Calculated properties

- ottemannite tin sesquisulfide: optB88-vdW lattice constant a 9.000 Å, lattice constant b 3.821 Å, lattice constant c 14.091 Å [experimental value: a = 8.878, b = 3.751, c = 14.02 Å (diffraction, on the paper's own axes)]
- BaSm2ZnO5 in Pnma: r2SCAN+rVV10 lattice constant a 12.512 Å, lattice constant b 5.789 Å, lattice constant c 7.170 Å [experimental value: a = 12.575, b = 5.804, c = 7.198 Å (diffraction, on the paper's own axes)]
- Li₃NiCoMnO₆ in C2, No. 5: r2SCAN meta-GGA lattice constant a 4.952 Å, lattice constant b 8.545 Å, lattice constant c 5.001 Å, cell angle β 109.38 degrees
- Zr2Ga in I4/mcm: RPBE lattice constant a 6.769 Å, lattice constant c 5.490 Å [experimental value: a = 6.712, c = 5.443 Å (CuAl2 type)]
- Ti2AlC MAX phase in P63/mmc: BEEF-vdW lattice constant a 3.063 Å, lattice constant c 13.720 Å [experimental value: a = 3.04, c = 13.6 Å (MAX phase)]
- InGaO₃ II: HSE06 hybrid DFT lattice constant a 3.320 Å, lattice constant c 12.044 Å [experimental value: a = 3.31, c = 12.039 Å (diffraction)]
- Cs₂ZnSn₃Se₈ in P2₁2₁2₁, No. 19: B3LYP (remark: it relaxed far from the starting structure) lattice constant a 8.047 Å, lattice constant b 14.584 Å, lattice constant c 19.280 Å [experimental value: a = 7.815, b = 12.653, c = 18.375 Å (293 K, diffraction, on the paper's own axes)]
- orthorhombic barium bromide in Pnma, No. 62: revTPSS lattice constant a 8.278 Å, lattice constant b 4.982 Å, lattice constant c 9.959 Å [experimental value: a = 8.276, b = 4.956, c = 9.919 Å (quoted from Brackett et al., on the paper's own axes)]
- TiS₃ (titanium trisulfide) in P2₁/m, No. 11: DFT (PBE) lattice constant a 5.032 Å, lattice constant c 9.711 Å, cell angle β 94.58 degrees [experimental value: a = 4.973, b = 3.405, c = 8.815 Å (powder XRD at room temperature, on the paper's own axes)]
- CsInTe2 in C2/c: rVV10 (remark: it relaxed far from the starting structure) lattice constant a 12.571 Å, lattice constant b 12.553 Å, lattice constant c 18.231 Å, cell angle β 103.16 degrees
- defect chalcopyrite zinc gallium selenide: B3LYP lattice constant a 5.703 Å, lattice constant c 11.139 Å [experimental value: a = 5.496, c = 10.99 Å (thiogallate)]
- Pb2MnO4 in P-421c: vdW-DF3-opt2 lattice constant a 12.825 Å, lattice constant c 5.152 Å [experimental value: a = 12.773, c = 5.142 Å (diffraction)]
- NiNb2O6 in Pbcn: PBE+D3 (remark: D3 may have made this false) lattice constant a 14.013 Å, lattice constant b 5.698 Å, lattice constant c 5.023 Å [experimental value: a = 14.022, b = 5.675, c = 5.015 Å (diffraction, on the paper's own axes)]
- Pd2In3 in P-3m1: rVV10 lattice constant a 4.640 Å, lattice constant c 5.681 Å [experimental value: a = 4.53, c = 5.5 Å (D5_13 type)]
- Cs₂Ag₂TiS₄ in P4₂/mcm, No. 132: HSE06 hybrid DFT lattice constant a 6.101 Å, lattice constant c 13.899 Å [experimental value: a = 6.024, c = 13.566 Å (153 K, X-ray diffraction)]
- rock-salt europium(II) oxide: r2SCAN+rVV10 lattice constant a 5.021 Å [experimental value: a = 5.141 Å]
- L12 FeNi₃ in Pm-3m, No. 221: r2SCANh lattice constant a 3.527 Å [experimental value: a = 3.555 Å (L1_2)]
- Cs₂CuCl₄ (cesium tetrachlorocuprate(II)) in Pnma, No. 62: rev-vdW-DF2 lattice constant a 9.727 Å, lattice constant b 7.529 Å, lattice constant c 12.236 Å [experimental value: a = 9.65, b = 7.48, c = 12.35 Å (orthorhombic, 0.3 K, Pnma setting, quoted from earlier diffraction work, on the paper's own axes)]
- K₂O₂ (potassium peroxide) in Cmce, No. 64: SCAN lattice constant a 6.664 Å, lattice constant b 6.923 Å, lattice constant c 6.435 Å [experimental value: a = 6.736, b = 7.001, c = 6.479 Å (diffraction, on the paper's own axes)]
- CePt in Cmcm, No. 63: r2SCAN+D4 lattice constant a 3.880 Å, lattice constant b 11.144 Å, lattice constant c 4.412 Å [experimental value: a = 3.884, b = 10.845, c = 4.516 Å (diffraction, on the paper's own axes)]
- YbFe2O4 in R-3m: DFT (PBEsol) lattice constant a 3.404 Å, lattice constant c 24.932 Å [experimental value: a = 3.45 Å]
- NaCl-type barium telluride: SCAN lattice constant a 7.057 Å [experimental value: a = 7 Å (cF8)]
- CaB₃O₃(OH)₅·4H₂O in P2₁/c, No. 14: AM05 (remark: it relaxed far from the starting structure) lattice constant a 8.215 Å, lattice constant b 11.559 Å, lattice constant c 10.970 Å, cell angle β 113.45 degrees
- malayaite (CaSnSiO₅): BLYP lattice constant a 6.884 Å, lattice constant b 9.042 Å, lattice constant c 7.342 Å, cell angle β 113.93 degrees [experimental value: a = 6.668 Å (X-ray diffraction, on the paper's own axes)]